Calculated properties

We ran HSE on a neutral tellurium vacancy (6-fold site) in Ca6LaTe8 (I4/mmm) (30-atom simulation cell, with respect to the elemental phases) (remark: doubtful: it includes the strain energy of another functional's geometry) and found that its defect formation energy is 1.12 eV.
We ran r²SCAN on the CaPb4S5 (100) surface (Immm) (8.3 Å thick film) and found that its ionization potential is 4.63 eV.
We ran rVV10 on substitutional magnesium on the germanium site in GST-124 (GeSb2Te4) (R3m) (1 of 4 replaced) and found that its computed energy gap between occupied and unoccupied states is 0.186 eV.
We ran HSE on red copper oxide (Cu2O) (Cmcm) and found that its cell volume per atom is 14.1 Å³ per atom. When Cu2O (Pn-3m) is measured, the volume is 12.97 Å³/atom (diffraction).
When the TaRhCuGa (110) surface (F-43m) (8.6 Å thick film) is calculated with optB88-vdW, the WF is 4.93 eV.
When the ScRuIn (110) surface (I4mm) (9.5 Å thick film) is calculated with r²SCAN, the E_surf is 1.56 J/m2.
We ran r²SCAN on substitutional zirconium on the titanium site in TiNb2Ru3 (P4/mmm) (1 of 4 replaced) and found that its unit-cell parameter a is 3.091 Å, its cell parameter along the c axis is 9.755 Å, its average distance from the impurity site to the 8 nearest atoms is 2.711 Å and its relative change in volume per atom is 1.601 %.
When SrMgPt2Sn (I-4m2) is calculated with HSE, the density of electronic states g(E) within roughly 0.2 eV on either side of the Fermi level is 0.367 states/eV per atom.
When the CrWN2 (11-20) surface (R3m) (8.5 Å thick film) is calculated with BEEF-vdW (remark: not the ground state), the WF is 4.69 eV.
We ran r²SCAN on the Hg2Zn3Se4Te (010) surface (R3m) (6.3 Å thick film) and found that its conduction band minimum below the vacuum level is 4.19 eV.
When the (100) surface of La4CoCl5 (C2/m) (16.0 Å film) is calculated with r²SCAN, the ⟨d_NN⟩ is 2.750 Å, the height difference between the highest and lowest nuclei in the film is 14.33 Å and the shortest interatomic distance is 2.357 Å.
We ran HSE on TlMnAlF6 (P312) and found that its unit-cell parameter a is 5.366 Å and its cell parameter along the c axis is 6.039 Å.
We ran LDA on the (001) surface of V4AgTe8 (F-43m) (16.3 Å film) and found that its total magnetic moment per atom is 0.46 Bohr magnetons per atom.
When TiNb11 (P2/m) is calculated with r²SCAN, the unit-cell parameter a is 4.660 Å, the lattice constant b is 6.594 Å, the cell parameter along the c axis is 7.380 Å, the density ρ is 8.253 g/cm³, the ⟨d_NN⟩ is 2.841 Å and the mean separation ⟨d⟩ between titanium and its 8 closest neighbors is 2.873 Å.
When Cd3ZnSeTe3 (Pm) is calculated with HSE, the computed largest energy gap near the Fermi level is 1.531 eV and the computed energy gap between occupied and unoccupied states is 1.531 eV.
We ran r²SCAN on the Nb2NiGe2 (100) surface (C2/m) (17.1 Å thick film) and found that its computed E_gap is 0.00 eV.
When a neutral sulfur vacancy (next to 1 Al, 2 Cd and 1 Cu) in CuCdAlS3 (Cm) (36-atom simulation cell, with respect to the elemental phases) is calculated with GAM (remark: doubtful: it includes the strain energy of another functional's geometry), the defect formation energy is 1.98 eV.
We ran PET-OMAD-S (machine-learned potential) on HfVGe (P4/nmm) and found that its cell volume per atom is 16.1 Å³ per atom.
We ran r²SCAN on H substituting for O in SrSiO3 (Pm-3m) (1 in 24) and found that its unit-cell parameter a is 3.678 Å, its average distance from the impurity site to the 2 nearest atoms is 1.953 Å and its relative change in volume per atom is 1.656 %.
We ran PBEsol+DMFT on the (11-20) surface of TaCrGaC (P-3m1) (4.5 Å film) and found that its largest lasting magnetic moment of any d shell in the paramagnetic regime is 0.778 Bohr magnetons, its largest equal-time local magnetic moment of any d shell is 2.095 Bohr magnetons and its effective mass enhancement is 1.533.
When substitutional titanium on the niobium site in K3Ta2NbO9 (Cmmm) (1 of 4 replaced) is calculated with HLE16, the net spin magnetisation per cell is 1.003 Bohr magnetons and the maximum site-projected spin moment is 0.054 Bohr magnetons.
When a neutral Y vacancy in Cs2LiYI6 (Fm-3m) (40-atom cell) is calculated with HSE (remark: doubtful), the net spin magnetisation per cell is 3 Bohr magnetons and the maximum site-projected spin moment is 0.270 Bohr magnetons.
We ran rVV10 on a neutral U vacancy in U2N2Te (P-3m1) (30-atom cell) and found that its density of electronic states g(E) within roughly 0.4 eV on either side of the Fermi level is 1.516 states/eV per atom, its degree of spin polarisation around E_F is 83.10 %, its net spin magnetisation per cell is 17.91 Bohr magnetons and its maximum site-projected spin moment is 1.486 Bohr magnetons.
We ran r²SCAN on Ta5Nb2MoC8 (Pm) and found that its density of electronic states g(E) within roughly 0.4 eV on either side of the Fermi level is 0.656 states/eV per atom and its mixing enthalpy with respect to Fmm2 Ta3NbC4 and Fmm2 NbMo3C4 is 2.085 meV/atom.
We ran r²SCAN on the Y6Zn5Al (010) surface (Cmmm) (15.0 Å thick film) and found that its ⟨d_NN⟩ is 3.053 Å, its height difference between the highest and lowest nuclei in the film is 12.62 Å and its shortest interatomic distance is 3.021 Å.
We ran r2SCAN+rVV10 on substitutional manganese on the iridium site in Mg4IrPtSn2 (P-6m2) (1 of 4 replaced) and found that its density of electronic states g(E) within roughly 0.4 eV on either side of the Fermi level is 0.273 states/eV per atom, its degree of spin polarisation around E_F is -25.72 % and its maximum site-projected spin moment is 3.493 Bohr magnetons.
We ran PET-OMat-S (machine-learned potential) on EuCuOSe (P4/nmm) and found that its cell volume per atom is 18.1 Å³ per atom.
We ran HSE on Y3Ru2Ni (P4/mmm) (remark: doubtful: it includes the strain energy of another functional's geometry) and found that its formation energy from the elements is -0.46 eV atom⁻¹.
We ran r2SCAN+rVV10 on a neutral nickel vacancy in PdNi2Se2 (C2/m) (40 atoms per supercell) and found that its density of electronic states g(E) within roughly 0.4 eV on either side of the Fermi level is 0.706 states/eV per atom.
We ran MACE-MPA-0 (machine-learned potential) on substitutional sulfur on the oxygen site (next to 2 Si) in K2NiF4-type calcium orthosilicate (1 of 20 replaced) and found that its substitution energy is 6.44 eV.
We ran HSE on substitutional gallium on the tin site (site 2 of 4) in Sn4Si3Ge5 (Cm) (12.5% Ga substitution) and found that its density of electronic states g(E) within roughly 0.4 eV on either side of the Fermi level is 0.110 states/eV per atom.
When the Pd8Ag (100) surface (I4/mmm) (8.3 Å thick film) is calculated with EAM (force field), the E_surf is 1.78 J/m2.